Computed values

Sr2IrPdN2 (Pmmm) by r2SCAN+rVV10 → formation energy -0.7 eV/atom
A-type Y2O3 (#164), pressure: 8 GPa by QSGW → calculated smallest direct gap 7.525 eV [experimental value: Y2O3 (Ia-3) at ambient pressure: band gap 5.5 eV]
Cr5Te (#65), pressure: 8 GPa by HSE06 (remark: without LO-TO splitting) → highest zone-center phonon 350 cm-1
CdZn5S5Se (P3m1) by CAM-B3LYP → calculated smallest direct gap 5.124 eV
MgCuF4 (#14) by HSE06 → lowest optical phonon at the zone centre (negative if imaginary) 88.77 cm⁻¹
LaMnSbO6 (P312), -3% biaxial strain in the (10-10) plane by mBJ → magnetic moment 0.3 μB/atom
Fr2RhF5 (P4/mmm), -1% biaxial strain in the (001) plane by PBEsol → density of states within about 0.2 eV of the Fermi level 0.820 states/eV per atom, spin polarisation near the Fermi level -20.67 %, largest spin moment on one atom 0.130 μB, energy relative to the unstrained cell 0.536 meV/atom, mean in-plane stress, positive in tension -0.387 GPa
MgZn3S4 (#115) by evGW0@r2SCAN → calculated smallest direct gap 4.058 eV [experimental value: Zn0.75Mg0.25S (alloy, P63mc): band gap 3.95 eV (film, 300 K, optical transmission)]
Y2In2Se (#166) by PBEsol → volume 25 Å³/atom
NiZrO3 (#148) by r²SCAN → volume 11 Å³/atom
L12 MnPt3 (#221) by HSE06 → magnetic moment 1.3 μB/atom [experimental value: net moment 1.01 μB/atom (give or take 0.08, on a bulk sample)]
LuOsSi3 (#107) by PBEsol → density of states within about 0.2 eV of the Fermi level 0.364 states/eV per atom, shear modulus (Hill average) 49.35 GPa, Young's modulus (Hill average) 132.5 GPa, elastic constant C11 179.4 GPa, elastic constant C12 111.0 GPa, elastic constant C13 112.4 GPa